Crystal, Symmetry, System, expt., Functional, Remark, Enthalpy of formation [eV/atom]
tetragonal Fe5Si2Ge, I4/mmm, -, -, MACE-MPA-0 (machine-learned potential), -, -0.2
tetragonal Sb2H8IBr, P4mm, -, -, vdW-DF3-opt1, -, 0.0
tetragonal Zn2InAl2, I4/mmm, -, -, r2SCAN, -, 0.1
monoclinic ordered PbS0.75Se0.25, P21/m, -, -, MS2, doubtful: it includes the strain energy of another functional's geometry, -0.5
monoclinic Sc2Ag2HfZrS8, C2/m, -, -, HSE06, -, -1.6
orthorhombic Ti3MoC3, Cmcm, -, -, r2SCAN, -, -0.8
orthorhombic Ni2Co5CuAl8, Amm2, -, -, PBEsol, -, -0.6
orthorhombic In2AlAs3, Imm2, -, -, LAK, doubtful: it includes the strain energy of another functional's geometry, -0.5
Cs2CaCl2I2, I4/mmm, -, -, HSE06, -, -2.1
tetragonal Sc2LiAl2, P4/mbm, -, -, WC, doubtful: it includes the strain energy of another functional's geometry, -0.2
Sr3Al2As4, C2/m, -, -, r2SCAN, -, -1.1
orthorhombic IrAg2Zn8, Immm, -, -, PET-MAD-S 1.6 (machine-learned potential), -, -0.1
trigonal Ag2TeI6, P-31m, -, -, PET-OMat-S+D3(BJ) (machine-learned potential), -, -0.4
Mg3HgTe4, P-43m, -, -, HSE06, -, -0.8
cubic iridium oxide (IrO2), Pa-3, -, IrO2 (P42/mnm): formation enthalpy -241.5 kJ/mol (298 K), MACE-MPA-0 (machine-learned potential), -, -0.9
orthorhombic In2GaBP4, Pmm2, -, -, HSE06, -, -0.2
tetragonal ScZr2Zn3, P4/mmm, -, -, SG4, doubtful: it includes the strain energy of another functional's geometry, -0.3
orthorhombic MgPb2SSe2, Imm2, -, -, vdW-DF3-opt2, doubtful: it includes the strain energy of another functional's geometry, -0.8
BaAg2GeS4, I222, -, -, rSCAN, doubtful: it includes the strain energy of another functional's geometry, -0.9
hexagonal Sr2ZnHg2Al, P-6m2, -, -, HSE06, doubtful: it includes the strain energy of another functional's geometry, -0.4
EuIrSn2, Cmcm, -, -, HSE06, doubtful: it includes the strain energy of another functional's geometry, -0.6
monoclinic NbW3Co4Ge4, Pm, -, -, r2SCAN+rVV10, -, -0.1
monoclinic Y2ScH3I6, Cm, -, -, HSE06+D3(BJ), -, -1.6
orthorhombic Ca3MgO4, Cmmm, -, -, PBEsol, -, -2.9
wurtzite-stannite CZTS, -, -, Cu2ZnSnS4 (I-4): formation enthalpy -467.6 kJ/mol, SOGGA, doubtful: it includes the strain energy of another functional's geometry, -0.5
hexagonal ZrCuAl, P-6m2, -, -, PBEsol, -, -0.4
tetragonal Mg2Mo4NiRh5, I4/mmm, -, -, MACE-MPA-0 (machine-learned potential), -, -0.2
rhombohedral In5N3P2, R3m, -, -, r2SCAN, -, 0.0
Sn2HfSiO6, R3, "sheet, 1 layer", -, rVV10, -, -2.3
monoclinic Ga6PNAs3Sb, Pm, -, -, PBEsol, -, -0.2
monoclinic In4AlGaF12, C2/m, -, -, PBEsol, -, -2.5
rhombohedral CuBiSeTe, R-3m, -, -, r2SCAN+rVV10, doubtful: it includes the strain energy of another functional's geometry, -0.2